Calculated properties

crystal; space group; theory; result; measured
LaPt; Cmcm; r²SCAN+rVV10; "lattice constant a 3.964 Å; lattice constant b 11.106 Å; lattice constant c 4.523 Å"; a = 3.974, b = 11.037, c = 4.558 Å (on the paper's own axes)
Al6BeO10; P21/c; vdW-DF2; "lattice constant a 9.100 Å; lattice constant b 14.109 Å; lattice constant c 9.744 Å; cell angle β 90.01 degrees"; -
GaY; Cmcm; optB86b-vdW; "lattice constant a 4.301 Å; lattice constant b 10.833 Å; lattice constant c 4.039 Å"; a = 4.302, b = 10.86, c = 4.073 Å (diffraction, on the paper's own axes)
AlB2-type ErSi2; -; vdW-DF2; "lattice constant a 4.186 Å; lattice constant c 3.983 Å"; a = 3.78 Å (hexagonal)
CdTmCsTe3; Cmcm; HSE06+D3; "lattice constant a 4.385 Å; lattice constant b 16.329 Å; lattice constant c 11.505 Å"; a = 4.457, b = 16.824, c = 11.696 Å (293 K, diffraction, on the paper's own axes)
MnBaF4; Cmc21; HSEsol; "lattice constant a 4.186 Å; lattice constant b 15.039 Å; lattice constant c 5.921 Å"; a = 4.237, b = 15.17, c = 6.021 Å (296 K, diffraction, on the paper's own axes)
1T-TiS2; -; PBE; "lattice constant a 3.416 Å; lattice constant c 6.556 Å"; a = 3.407, c = 5.695 Å (C6 (CdI2 type), 298 K, near-stoichiometric, slightly Ti-rich)
monoclinic CrS; -; HSE06; "lattice constant a 3.937 Å; lattice constant b 5.896 Å; lattice constant c 6.190 Å; cell angle β 103.90 degrees"; -
Tl3AsSe3; R3m; optB88-vdW; "lattice constant a 10.056 Å; lattice constant c 7.182 Å"; a = 9.8, c = 7.08 Å
Ni13Nd3B2; P6/mmm; PBE; "lattice constant a 5.039 Å; lattice constant c 10.946 Å"; a = 5.005, c = 10.904 Å (hexagonal, X-ray diffraction)
B2 AlRu; Pm-3m; revPBE+D3; lattice constant a 2.958 Å; a = 2.992 Å (diffraction)
LaIr3; R-3m; MS2; "lattice constant a 5.341 Å; lattice constant c 26.345 Å"; a = 5.32, c = 26.34 Å (rhombohedral PuNi3 type, hexagonal setting, diffraction)